First-principles data

PBEsol predicts that Ba6ZnSnO2 (space group Pmma) has an enthalpy of formation of -1.27 eV per atom.
r2SCAN+D4 predicts that Li3Pd2 (space group I4/mmm) has a ρ of 5.81 g/cm^3, an energy relative to competing phases of 15 meV atom⁻¹ and a N(E<sub>F</sub>) of 0.23 per eV per atom.
r2SCANh gives germanium arsenide (space group C2/m) a cell volume per atom of 26.0 A^3/atom.
G0W0@r2SCAN predicts that magnesium heptaboride (space group Imma) has a calculated E<sub>g</sub>^G₀W₀ of 2.28 eV. In experiments on it, the band gap is 1.9 eV (single crystal, UV-vis spectroscopy).
HSE06 gives Na<sub>2</sub>Mg<sub>5</sub>B<sub>4</sub>N<sub>8</sub> (space group C222) a calculated E<sub>gap</sub> of 3.54 eV.
r2SCAN gives Zr<sub>2</sub>Ni<sub>2</sub>H<sub>5</sub>(001) surface (space group Amm2) (non-spin-polarized) a surface energy σ of 1.22 J/m^2.
HSE06 predicts that RbTiVS<sub>4</sub> (space group Cm) has a calculated E<sub>gap</sub> of 1.13 eV.
HSE06 gives Cs2LiPO4 (space group Cmc21) a calculated E<sub>gap</sub> of 6.30 eV.
r2SCAN predicts that PbGd<sub>15</sub>O<sub>24</sub> (space group P1) has a K<sub>0</sub> of 138 GPa.
r2SCAN+U predicts that Sr<sub>7</sub>Co<sub>16</sub>PdO<sub>32</sub> (space group Pm) has a modulus of rigidity of 84 GPa and a Young's modulus of 215 GPa.
HSE06 predicts that Li6MgHfO6 (space group R3) has a calculated E<sub>gap</sub> of 6.85 eV.
r2SCAN predicts that Ba<sub>8</sub>RuTa<sub>15</sub>O<sub>48</sub> (space group P312) has a cell volume per atom of 15.6 A^3/atom.
a hybrid's calculation of manganese's light (HSE06 ΔSCF on r2SCAN+U's structure, scaled to measurement) gives MgAlBO<sub>4</sub> (space group Pnma) an emission energy E<sub>em</sub> of Mn²⁺ of 1.8 eV.
r2SCAN gives KNi<sub>5</sub>Ge<sub>3</sub> (space group P4/mmm) an enthalpy of formation of -0.17 eV per atom.
r2SCAN predicts that NiFe<sub>8</sub>Te<sub>8</sub> (space group Cmm2) has a maximum atomic magnetic moment μ<sub>max</sub> of 3.03 μ_B, a spontaneous magnetization of 0.00 T, a magnitude of the spin polarisation P at the Fermi energy of 0.00 % and a magnetic energy difference ΔE = E<sub>other</sub> − E<sub>FM</sub> (lowest-energy other order) of -107 meV per magnetic atom.
r2SCAN predicts that WCo6Pt (space group Amm2) has an enthalpy of formation of 0.12 eV per atom.
r2SCAN+U predicts that CuZnVO<sub>4</sub> (space group Imma) has a cell volume per atom of 10.5 A^3/atom.
r2SCAN predicts that RbReO<sub>3</sub>(010) surface (space group Cmmm) has a vacuum work function of 1.29 eV.
PBEsol predicts that W<sub>3</sub>Ir<sub>2</sub>ZnC (space group Fd-3m) has an enthalpy of formation of -0.03 eV per atom.
r2SCAN predicts that WRe<sub>2</sub>Rh<sub>3</sub> (space group P2/c) has a modulus of rigidity of 194 GPa and a Young's modulus of 489 GPa.
r2SCAN gives ordered LiGa<sub>0.25</sub>Al<sub>0.75</sub>O<sub>2</sub> (space group C2) a cell volume per atom of 10.6 A^3/atom.
r2SCAN predicts that Li<sub>7</sub>Ag<sub>32</sub>AuF<sub>40</sub>(101) surface (space group P4) (remark: perhaps lowered by a distortion) has a surface energy σ of 0.50 J/m^2.
r2SCAN gives CrSeS(101) surface (space group Imma) a surface energy σ of 0.38 J/m^2.
r2SCAN predicts that GaAlP2 (space group Pmc21) has an enthalpy of formation of -0.62 eV per atom.
r2SCAN gives ordered K<sub>0.5</sub>Na<sub>0.5</sub>Ba<sub>2</sub>IrO<sub>6</sub> (space group P-1) a weight fraction released as O<sub>2</sub> in the first step of 0.4 %.
r2SCAN gives MgZn<sub>5</sub>O<sub>6</sub> (space group P31m) a net spin moment of 0.00 μB/atom.
r2SCAN predicts that GaN (space group P42/mnm) has a ρ of 5.84 g/cm^3, an energy relative to competing phases of 56 meV atom⁻¹ and a cohesive energy of 4.41 eV per atom. Experiment gives GaN (P63mc) a cohesive energy of 206 kcal/mol. Experiment gives GaN (hexagonal, P63mc) a density of 6.1 g/cm³ (293 K).
r2SCAN+rVV10 gives FeAl2Te4 (space group R-3m) a maximum atomic magnetic moment μ<sub>max</sub> of 3.35 μ_B, a spontaneous magnetization of 0.00 T and a magnetic energy difference ΔE = E<sub>other</sub> − E<sub>FM</sub> (lowest-energy other order) of -49 meV per magnetic atom.
r2SCAN predicts that Zr<sub>4</sub>O<sub>4</sub>Se<sub>3</sub>S (space group R3) has a net spin moment of 0.00 μB/atom.
r2SCAN predicts that the (100) facet of diaspore (aluminium oxyhydroxide) has a surface energy σ of 0.74 J/m^2. Measurements on AlO(OH) (boehmite, Cmcm) find a mean surface energy of 0.5 J/m².
r2SCAN+rVV10 gives ZnBeTe<sub>2</sub> (space group R3m) a calculated direct gap E<sub>g</sub>^dir of 2.54 eV.
r2SCAN gives TaGa2Si (space group I4/mmm) an enthalpy of formation of -0.02 eV per atom.